Co2GeSi (P4/mmm), at 8 GPa by PBE -> lattice constant a 2.734 Å, lattice constant c 6.034 Å, density 8.046 g/cm³, mean distance to the nearest neighbour 2.409 Å, mean distance from the Co site to its 12 nearest neighbours 2.547 Å
GaV3Ta3Ge (R3), at 5 GPa by PBEsol -> lattice constant a 6.960 Å, lattice constant c 8.395 Å, density 11.86 g/cm³, mean distance to the nearest neighbour 2.506 Å, shortest distance from Ga to its first shell of neighbours 2.713 Å, longest distance from Ga to its first shell of neighbours 2.785 Å
Pt2LaGeSi (Pmm2) by PBEsol -> lattice constant a 4.314 Å, lattice constant b 4.318 Å, lattice constant c 9.903 Å, density 11.34 g/cm³, mean distance to the nearest neighbour 2.618 Å
rock-salt mercury sulfide (Fm-3m), at 2 GPa by PBE -> lattice constant a 5.524 Å, density 9.166 g/cm³, mean distance to the nearest neighbour 2.762 Å, shortest distance from Hg to its first shell of neighbours 2.762 Å, longest distance from Hg to its first shell of neighbours 2.762 Å, change in volume -2.745 %; vs experiment: HgS (alpha, P3121) at ambient pressure: density 8.1 g/cm³ (298 K)
monoclinic aluminum niobate by PBE -> lattice constant a 12.24 Å, lattice constant b 3.789 Å, lattice constant c 6.536 Å, density 4.230 g/cm³, mean distance to the nearest neighbour 1.871 Å, β of the conventional cell 107.8 °; vs experiment: a = 12.156, b = 3.735, c = 6.489 Å (X-ray powder diffraction, on the paper's own axes)
Na2HgI4 (I-4), -1% biaxial strain in the (001) plane by r2SCAN -> lattice constant a 6.731 Å, lattice constant c 13.54 Å, density 4.084 g/cm³, mean distance to the nearest neighbour 2.905 Å, shortest distance from Na to its first shell of neighbours 3.062 Å, longest distance from Na to its first shell of neighbours 3.072 Å
TiHfSr2O6 (I4/m), -0.5% biaxial strain in the (001) plane by PBEsol -> lattice constant a 5.583 Å, lattice constant c 8.091 Å, density 6.552 g/cm³, mean distance to the nearest neighbour 2.094 Å, shortest distance from O to its first shell of neighbours 1.953 Å, longest distance from O to its first shell of neighbours 2.072 Å
Ca2Cs2Cl5Br (Cmmm) by PBEsol -> lattice constant a 10.70 Å, lattice constant b 11.03 Å, lattice constant c 5.351 Å, density 3.171 g/cm³, mean distance to the nearest neighbour 2.908 Å
MoWSiN (Pmm2), +1% uniaxial strain along [010] by PBE -> lattice constant a 2.804 Å, lattice constant b 3.019 Å, lattice constant c 6.151 Å, density 10.27 g/cm³, mean distance to the nearest neighbour 2.279 Å, shortest distance from Mo to its first shell of neighbours 2.190 Å
Ni7PtSi8 (Cm) by PBE -> lattice constant a 11.39 Å, lattice constant b 6.743 Å, lattice constant c 5.265 Å, density 6.819 g/cm³, mean distance to the nearest neighbour 2.304 Å, β of the conventional cell 90.12 °
ZnSiPAs (R3m), -1% biaxial strain in the (0001) plane by PBE -> lattice constant a 3.864 Å, lattice constant c 19.21 Å, density 3.998 g/cm³, mean distance to the nearest neighbour 2.345 Å, shortest distance from As to its first shell of neighbours 2.305 Å, longest distance from As to its first shell of neighbours 2.368 Å
VSn2Se3Te3 (P3m1) by PBE+D3(BJ) -> lattice constant a 3.829 Å, lattice constant c 18.11 Å, density 6.557 g/cm³, mean distance to the nearest neighbour 2.739 Å
RhSr4SbO8 (C2/m), +2.25% uniaxial strain along [010] by PBEsol -> lattice constant a 13.04 Å, lattice constant b 4.092 Å, lattice constant c 7.869 Å, density 5.838 g/cm³, mean distance to the nearest neighbour 2.123 Å, shortest distance from Sb to its first shell of neighbours 1.970 Å
Ni2CoFe (F-43m) by PBEsol -> lattice constant a 5.550 Å, density 9.019 g/cm³, mean distance to the nearest neighbour 2.403 Å
InEuLi5 (Pnma) by PBE+U -> lattice constant a 9.519 Å, lattice constant b 5.677 Å, lattice constant c 11.69 Å
Al2Cu2Ti3 (I4mm), -4.5% biaxial strain in the (001) plane by r2SCAN -> lattice constant a 2.736 Å, lattice constant c 26.60 Å, density 5.413 g/cm³, mean distance to the nearest neighbour 2.613 Å, shortest distance from Ti to its first shell of neighbours 2.706 Å, longest distance from Ti to its first shell of neighbours 2.874 Å